DFT results

DFT-PBEsol predicts that PdPtW (space group Cmcm) has a density of states within about 0.2 eV of the Fermi energy of 0.615 states/eV per atom. DFT-PBEsol predicts that ordered Al$_{0.75}$Ga$_{0.25}$Sb (space group P$\bar{4}$3m) has a calculated band gap E$_g$ of 0.43 eV. LDA (VWN) predicts that BaC$_2$IrRh (space group I$\bar{4}$m2) (in the BaIrRhB$_2$ lattice) has a density of states within about 0.2 eV of the Fermi energy of 0.345 states/eV per atom. DFT-r2SCAN gives Cu3Pt (space group Pm-3m) a density of states within about 0.2 eV of the Fermi energy of 0.427 states/eV per atom, an intraband plasma frequency ω$_p$ (isotropic average) of 6.822 eV and a directionally averaged resistivity–mean free path product of 8.738 10⁻¹⁶ Ω m². DFT-PBEsol gives AlB$_3$N$_4$ (space group P$\bar{4}$m2) ((001) in-plane biaxial strain of +2.4%) an average volume per atom of 7.1 Å3/atom. DFT-PBEsol predicts that GaPt$_2$Zn$_2$ (space group P$\bar{3}$m1) has a ρλ figure of merit for basal-plane transport of 8.391 10⁻¹⁶ Ω m², a product of resistivity and electron mean free path along the c direction of 11.50 10⁻¹⁶ Ω m², a Hill-averaged Poisson ratio of 0.386, a longitudinal wave speed c$_L$ in a polycrystal of 4.058 km s⁻¹, an aggregate shear-wave velocity V$_S$ of 1.748 km s⁻¹ and a Debye temperature from elastic wave velocities of 233.5 K. DFT-r2SCAN gives AgLa$_2$Sn$_3$ (space group Cm) a mass per unit volume of 7.437 g/cm^3, an average nearest-neighbor distance ⟨d$_{NN}$⟩ of 3.001 Å, an a of 11.78 Å, a b of 4.749 Å, a c lattice constant of 7.685 Å and a conventional unit cell angle β of 129.6 °. DFT-PBEsol gives As$_2$Ca$_2$CsK (space group P4mm) a Debye temperature from elastic wave velocities of 171.4 K. WC predicts that Ba$_2$Li$_2$S$_5$Zr (space group C2/m) has an average volume per atom of 22.9 Å3/atom. DFT-HSE06 predicts that Li2CdSnSe2Te2 (space group C2) has an effective mass of electrons of 0.18 m0. Measurements on MgO3Si (R-3) find a formation enthalpy of -1490 kJ/mol (ilmenite, 298 K). rev-vdW-DF2 gives ilmenite-type MgO$_3$Si a formation energy per atom of -2.94 eV/atom. DFT-PBEsol gives Al$_2$MnV (space group F$\bar{4}$3m) an average volume per atom of 12.6 Å3/atom. MACE-MPA-0 (machine-learned potential) predicts that Al$_4$InLa$_2$Sn$_3$ (space group Amm2) has a frequency of the lowest Γ-point optical mode (negative values denote imaginary frequencies) of -36.55 cm-1. SG4 predicts that AgSbTe (space group C2/m) has a calculated band gap E$_g$ of 0.00 eV. DFT-HSE06 predicts that AlPdTe$_4$ (space group P$\bar{1}$) (remark: doubtful: this method may have relaxed the cell to another structure than the given one) has a density of states within about 0.4 eV of the Fermi energy of 0.337 states/eV per atom. DFT-PBEsol predicts that In3NPAs (space group Imm2) has a Hill-averaged shear modulus G$_H$ of 30.36 GPa, an E$_{VRH}$ of 80.47 GPa, a Hill-averaged Poisson ratio of 0.325, an empirical Vickers hardness estimate of 4.585 GPa, a longitudinal wave speed c$_L$ in a polycrystal of 4.525 km s⁻¹ and an aggregate shear-wave velocity V$_S$ of 2.303 km s⁻¹. DFT-r2SCAN predicts that half-Heusler RuTeZr (+1.6% uniaxial deformation along [111]) has an average volume per atom of 20.9 Å3/atom. PET-OMat-S (machine-learned potential) predicts that Al$_2$CaMg$_2$Se$_6$ (space group P1) has a formation energy per atom of -1.13 eV/atom. DFT-PBEsol predicts that CsOsF6 (space group R-3) (+3% uniaxial strain along [1-100]) (remark: doubtful: two programs disagree under PBEsol) has an average volume per atom of 18.7 Å3/atom. As measured, unstrained GaInO4Zn (R-3m) has a band gap of 3.27 eV (powder, optical gap). DFT-PBEsol predicts that GaInO$_4$Zn (space group R3m) (uniaxial [1$\bar{1}$00] strain of +1.5%, laterally clamped) has a calculated direct gap E$_g$,dir of 1.107 eV. DFT-r2SCAN predicts that Al$_6$MoTi$_4$W (space group C2/m) (-0.8% uniaxial deformation along [010]) has a density of states within about 0.4 eV of the Fermi energy of 0.594 states/eV per atom, an E(ε) − E(0) of 0.422 meV atom⁻¹ and a uniaxial stress σ (positive in tension) of -0.986 GPa. DFT-PBEsol gives AlBeGaTe$_4$ (space group I$\bar{4}$) (remark: without LO-TO splitting) a maximum zone-center phonon frequency (no LO-TO splitting) of 466 cm-1. RPA@r2SCAN gives Ti6SeO5 (space group P-62m) a formation energy per atom of -2.17 eV/atom. GAM predicts that HgZn3STe3 (space group P3m1) has an elastic stiffness coefficient c$_{44}$ of 14.90 GPa, a Hill-averaged Poisson ratio of 0.334, a longitudinal wave speed c$_L$ in a polycrystal of 3.077 km s⁻¹, an aggregate shear-wave velocity V$_S$ of 1.535 km s⁻¹ and a Debye temperature from elastic wave velocities of 164.0 K.